Ta5Ge (Cmmm, orthorhombic)
functional: DFT-r2SCAN
calculated density: 15.45 g/cm^3
avg. NN distance rNN: 2.802 Å
lattice constant a: 4.495 Å
b lattice parameter: 13.46 Å
c-axis length: 3.473 Å
mean Ta–neighbor distance (8 nearest neighbors): 2.841 Å

W4Ta3Mo9 (Pm-3m)
functional: DFT-r2SCAN
calculated density: 13.80 g/cm^3
avg. NN distance rNN: 2.748 Å
lattice constant a: 6.364 Å
mean Mo–neighbor distance (8 nearest neighbors): 2.754 Å
mean Ta–neighbor distance (8 nearest neighbors): 2.761 Å

Li4Sn2S5O (Cm)
functional: DFT-PBEsol
calculated density: 3.057 g/cm^3
avg. NN distance rNN: 2.254 Å
lattice constant a: 6.612 Å
b lattice parameter: 11.96 Å
c-axis length: 6.069 Å
cell angle beta (conventional cell): 91.75 deg

Ag2In3Sn3 (C222, orthorhombic)
functional: DFT-r2SCAN
calculated density: 7.891 g/cm^3
avg. NN distance rNN: 3.174 Å
mean In–neighbor distance (12 nearest neighbors): 3.238 Å

monoclinic cobalt diantimonide (P2_1/c, monoclinic)
functional: DFT-r2SCAN
calculated density: 8.354 g/cm^3
avg. NN distance rNN: 2.523 Å
lattice constant a: 6.486 Å
b lattice parameter: 6.376 Å
c-axis length: 6.522 Å
cell angle beta (conventional cell): 116.9 deg
measured: density = 8.34 g/cm³ (300 K), a = 6.508, b = 6.388, c = 6.543 Å (powder, on the paper's own axes)

Ag2In2Se3S (Pc)
functional: DFT-HSE06
calculated density: 5.414 g/cm^3
avg. NN distance rNN: 2.545 Å
lattice constant a: 6.957 Å
b lattice parameter: 7.336 Å
c-axis length: 11.02 Å
cell angle beta (conventional cell): 128.8 deg

Al6B2N2As5P (P1, triclinic)
functional: DFT-r2SCAN
calculated density: 3.784 g/cm^3
avg. NN distance rNN: 2.018 Å
lattice constant a: 6.228 Å
b lattice parameter: 7.228 Å
c-axis length: 7.321 Å
mean P–neighbor distance (3 nearest neighbors): 2.210 Å

La2Ir2Al2Ga (C2/m, monoclinic)
functional: DFT-r2SCAN
calculated density: 8.939 g/cm^3
avg. NN distance rNN: 2.688 Å
lattice constant a: 10.75 Å
b lattice parameter: 4.170 Å
c-axis length: 7.359 Å
cell angle beta (conventional cell): 117.7 deg

Cr3Fe2Al6 (Immm, orthorhombic)
functional: DFT-PBEsol
calculated density: 4.726 g/cm^3
avg. NN distance rNN: 2.510 Å
lattice constant a: 4.188 Å
b lattice parameter: 5.733 Å
c-axis length: 12.57 Å
mean Fe–neighbor distance (8 nearest neighbors): 2.553 Å

PbZn2CdSSe3 (Pmm2, orthorhombic)
functional: DFT-HSE06
calculated density: 5.475 g/cm^3
avg. NN distance rNN: 2.524 Å
lattice constant a: 4.164 Å
b lattice parameter: 8.555 Å
c-axis length: 6.124 Å
mean Cd–neighbor distance (4 nearest neighbors): 2.614 Å

Sr2Cu3S4O (Imm2, orthorhombic)
functional: DFT-r2SCAN
calculated density: 4.546 g/cm^3
avg. NN distance rNN: 2.374 Å
lattice constant a: 3.858 Å
b lattice parameter: 4.640 Å
c-axis length: 20.82 Å
mean O–neighbor distance (2 nearest neighbors): 2.135 Å

Cs2I3BrF2 (I4mm)
functional: DFT-HSE06
calculated density: 4.029 g/cm^3
avg. NN distance rNN: 2.600 Å
lattice constant a: 6.276 Å
c-axis length: 16.00 Å
mean I–neighbor distance (2 nearest neighbors): 2.619 Å
mean Br–neighbor distance (2 nearest neighbors): 2.801 Å